Simulation summary

rigid-ion Morse (force field) run on alpha-PbO2-type titanium dioxide finished: cell volume per atom = 10 Å3/atom; vs experiment: TiO2 (P42/mnm): volume 10.39 Å³/atom (diffraction)
EAM (force field) run on PtCu5 [C2/m] finished: K_0 = 151 GPa
DFT (r2SCAN) run on AlFeLa2O6 [P4/mmm] finished: D(E) averaged from about 0.2 eV below to about 0.2 eV above E_F = 0.232 states/eV per atom, electron spin polarization in an energy window around E_F = -52.59 %
LAK run on MgTiO3 (magnesium titanate) [C2/c] finished: theoretical smallest valence-to-conduction band gap at the same k-point = 4.053 eV; vs experiment: MgTiO3 (geikielite, R-3): band gap 3.7 eV
DFT (PBE) run on ordered BaHf0.5Zr0.5O3 [P4/mmm] finished: formation energy = -3.4 eV atom⁻¹
DFT (PBEsol) run on HfZr4V2N7 [Cm], -2% biaxial strain in the (001) plane finished: D(E) averaged from about 0.4 eV below to about 0.4 eV above E_F = 0.397 states/eV per atom, ΔE vs. the undeformed cell = 16.35 meV per atom, average in-plane stress (tensile positive) = -12.19 GPa
r²SCAN+SOC run on Au2CuSb2 [I4/mmm], in the LiAu2Sb2 lattice finished: D(E) averaged from about 0.2 eV below to about 0.2 eV above E_F = 0.443 states/eV per atom
DFT (r2SCAN) run on ZrHf2SiO8 [I-4m2] finished: formation energy = -3.5 eV atom⁻¹
LAK run on Al4Ni4CoMn [P4mm], (001) in-plane biaxial strain of +3% finished: net spin moment = 0.6 μ_B/atom
DFT (r2SCAN) run on PbSiGe2 [P-4m2], +2.4% uniaxial strain along [100], other dimensions held (remark: doubtful) finished: D(E) averaged from about 0.2 eV below to about 0.2 eV above E_F = 0.062 states/eV per atom
DFT (r2SCAN) run on ordered ZnS0.5Se0.5 [P3m1], (0001) in-plane biaxial strain of +1% finished: ΔE vs. the undeformed cell = 1.568 meV per atom, average in-plane stress (tensile positive) = 1.463 GPa
DFT (PBEsol) run on rocksalt potassium fluoride, under an applied pressure of 7.5 GPa (remark: doubtful) finished: harmonic average of the effective mass of holes over crystal directions = 2.598 m0
DFT (PBE) run on GeSiO4 [Pmn21], +2.4% biaxial strain in the (001) plane, other dimensions held finished: harmonic average of the effective mass of holes over crystal directions = 1.411 m0
vdW-DF-cx run on C40 chromium disilicide, under uniaxial strain of +3% in the [0001] direction finished: lowest zone-center optical phonon frequency (negative if imaginary) = 203.1 1/cm
PBEsol+D3 run on ordered In0.875Al0.125P0.75Sb0.25 [Pm] finished: theoretical bandgap energy = 0.0 eV
PET-MAD-S 1.6 (machine-learned potential) run on InSc2N3 [C2/m], (001) in-plane biaxial strain of +1.6% finished: cell volume per atom = 12 Å3/atom
DFT (PBE) run on WSbI [P-6m2] (remark: doubtful: it includes the strain energy of another functional's geometry) finished: formation energy = 0.6 eV atom⁻¹
DFT-LDA run on ordered W0.5Mo0.5S1.5Se0.5, sheet, in-plane uniaxial ε = +1.6%, ⊥ shortest lattice translation finished: electron effective mass = 0.38 m0
DFT (PBEsol) run on ZrTi3Si8 [C222], +1% uniaxial strain along [100] finished: largest Si–ligand distance in the first coordination shell = 3.309 Å, mean transverse strain ε_trans = -0.071 %
MACE-MPA-0 (machine-learned potential) run on TiZr2N3 [P-3m1] finished: C44 = 144.0 GPa, Poisson's ratio ν_H in the Hill approximation = 0.283, polycrystalline longitudinal sound velocity = 8.056 km s⁻¹, transverse acoustic velocity v_T in polycrystalline form = 4.435 km s⁻¹, Debye temperature Θ_D from the average sound velocity = 654.6 K
hybrid DFT (HSE06) run on ordered ScIn0.5Ga0.5O3 [P-3m1] finished: theoretical bandgap energy = 3.8 eV
DFT (PBEsol) run on CrZr2HfF12 [R-3m] finished: net spin moment = 0.2 μ_B/atom
DFT (PBEsol) run on CaSrTi2O6 [Amm2], -2% biaxial strain in the (001) plane finished: theoretical bandgap energy = 2.2 eV
r²SCAN+D3(BJ) run on Sn5CdO6 [P4mm], at 4 GPa (remark: doubtful) finished: D(E) averaged from about 0.4 eV below to about 0.4 eV above E_F = 0.165 states/eV per atom
SevenNet-l3i5 (machine-learned potential) run on Ba3Si6N4O9 [P3], -1.5% biaxial strain in the (0001) plane finished: ΔE vs. the undeformed cell = 4.502 meV per atom, average in-plane stress (tensile positive) = -3.250 GPa
DFT (r2SCAN) run on ordered Ta0.75Nb0.25Ni2 [P3m1], +4.5% [0001]/[1-100] shear strain finished: mean distance to the closest neighbouring atom = 2.463 Å, min. Ni–1NN distance = 2.349 Å, largest Ni–ligand distance in the first coordination shell = 2.408 Å
DFT (PBEsol) run on TaMgO3 [Pm-3m] finished: formation energy = -2.3 eV atom⁻¹
DFT-LDA run on SnCuO2 [P4mm] (remark: doubtful: it relaxed to a cell whose proportions differ from the given one's by over 8%) finished: formation energy = -1.0 eV atom⁻¹
DFT (PBE) run on AlZnNi6C2 [P4/mmm] finished: lattice parameter along the a axis = 3.771 Å, unit cell dimension c = 7.555 Å, crystallographic density D_x = 7.242 g/cc, mean distance to the closest neighbouring atom = 2.035 Å
vdW-DF-cx run on ZrSnS4 [C2/m] finished: D(E) averaged from about 0.4 eV below to about 0.4 eV above E_F = 0.122 states/eV per atom
DFT-LDA run on CuRhAl2 [P4/mmm], at 12 GPa finished: D(E) averaged from about 0.2 eV below to about 0.2 eV above E_F = 0.268 states/eV per atom, Fermi-surface average of v_F = 7.727 10⁵ m/s
DFT (PBEsol) run on NbTaO5 [Pmc2_1] (remark: doubtful) finished: electron effective mass = 0.65 m0